Computed values

Crystal & Symmetry & Case & Functional & Computed band gap [eV] & experiment \\
\hline
LaYAl2O6 & Imm2 & +1.5% biaxial strain in the (001) plane, other dimensions held & HSE06@PBE & 6.1 & - \\
Tl$_2$ClBr & Fd-3m & - & HSE06@PBE & 2.6 & - \\
GaAlSb$_2$ & R3m & (0001) biaxial strain, ε$_∥$ = +2.4%, ε$_⊥$ = 0 & PBE+D3(BJ) & 0.0 & - \\
Li2Fe2PAs & P4mm & +3% biaxial strain in the (110) plane, other dimensions held & r²SCAN & 0.0 & - \\
HfZrTi$_2$O$_8$ & I-4m2 & - & GGA-PBE & 3.4 & - \\
YTe (yttrium monotelluride) & P-6m2 & (0001) biaxial strain, ε = +2.25% & SCAN & 0.0 & unstrained YTe (Fm-3m): band gap = 0 eV (a metal, no gap) \\
MgZn$_2$Te$_3$ & Imm2 & - & PBE+D3 & 1.5 & - \\
NbIr$_3$ & Pm-3m & - & GGA-PBEsol & 0.0 & - \\
Ga$_6$AlN$_7$ & C2/m & (100) biaxial strain, ε = +1% & HSE06@PBE & 1.7 & - \\
PtAgCu$_2$ & R3m & - & r²SCAN & 0.0 & - \\
anatase-type zirconium(IV) oxide & I4$_1$/amd & ε_[001] = -1%, uniaxial & HSE06@PBE & 5.8 & ZrO2 (phase not stated): band gap = 5.8 eV (gate oxide) \\
Co$_3$NiCu$_3$Zn & P-6m2 & - & r²SCAN & 0.0 & - \\
tetragonal lead tin tetrafluoride & - & - & HSE & 4.2 & PbSnF4 (fluorite, Fm-3m): band gap = 3.5 eV (quenched to room temperature) \\
BaAl2ZrO6 & R32 & - & r²SCAN & 3.5 & - \\
MoSSe & P-6m2 & (0001) biaxial strain, ε = -2% & PBE+D3(BJ) & 0.8 & MoSSe (P3m1): optical gap = 1.78 eV (film, 1 layer, 0 K, photoluminescence of the neutral exciton) \\
InGa$_2$N$_3$ & Cm & - & HSE06@PBE & 1.8 & - \\
MgCd$_3$Se$_2$Te$_2$ & P3m1 & - & HSE & 1.2 & - \\
Ga$_3$AlP$_4$ & P-4m2 & - & HSE06@PBE & 2.3 & - \\
MgCdS$_2$ & R-3m & external pressure of 12 GPa & GW (G₀W₀@PBE) & 2.6 & - \\
GaAl$_2$N$_2$P & P2$_1$ & uniaxial ε_[100] = +3%, ε$_⊥$ = 0 & HSE06@PBE & 3.4 & - \\
LuScTa$_2$O$_8$ & C2 & (001) biaxial strain, ε = -3% & PBE0 & 6.1 & - \\
SnCO$_4$ & C2 & external pressure of 7.5 GPa & HSE & 2.7 & - \\
Zr$_2$AlC MAX phase & P6$_3$/mmc & (0001) biaxial strain, ε = -3% & r²SCAN & 0.0 & - \\
BaSrZr$_2$O$_6$ & I-42m & - & GGA-PBEsol & 3.5 & - \\